{"formula": "B2NP", "sg": "Pmm2", "xc": "PBE+D3(BJ)", "hole eff. mass (directional harmonic avg.) [m₀]": 0.547}
{"formula": "CaMn2PbO6", "sg": "Amm2", "xc": "PBE+U", "average volume per atom [A^3/atom]": 12.1}
{"formula": "zirconium ruthenium silicide (ZrRuSi)", "sg": "P-62m", "case": "(11-20) biaxial strain, ε = +3%", "xc": "revTPSS", "average volume per atom [A^3/atom]": 16.3, "observed": "unstrained ZrRuSi (P-62m): volume = 15.78 Å³/atom (diffraction)"}
{"formula": "zirconium titanium selenide (ZrTiSe4)", "sg": "P-4m2", "case": "at p = 2 GPa", "xc": "RPBE", "computed electronic band gap [eV]": 0.00}
{"formula": "ZrGeO4", "sg": "Cmmm", "xc": "PBE", "remark": "doubtful", "static ε_r": 26.8}
{"formula": "Cs2GeBrI5", "sg": "I4mm", "xc": "PET-OMAD-S (machine-learned potential)", "incompressibility [GPa]": 11}
{"formula": "strontium lanthanum copper oxide (SrLaCuO4)", "sg": "I4mm", "case": "(001) biaxial strain, ε = +1.5%", "xc": "r2SCAN", "perpendicular strain ε_⊥ along the (001) normal [%]": -1.394}
{"formula": "Sr3Te2O9", "sg": "R-3c", "xc": "PET-MAD-S 1.6 (machine-learned potential)", "c11 [GPa]": 163.2, "c12 [GPa]": 68.33, "c13 [GPa]": 33.55, "c33 [GPa]": 109.8, "c44 [GPa]": -35.52}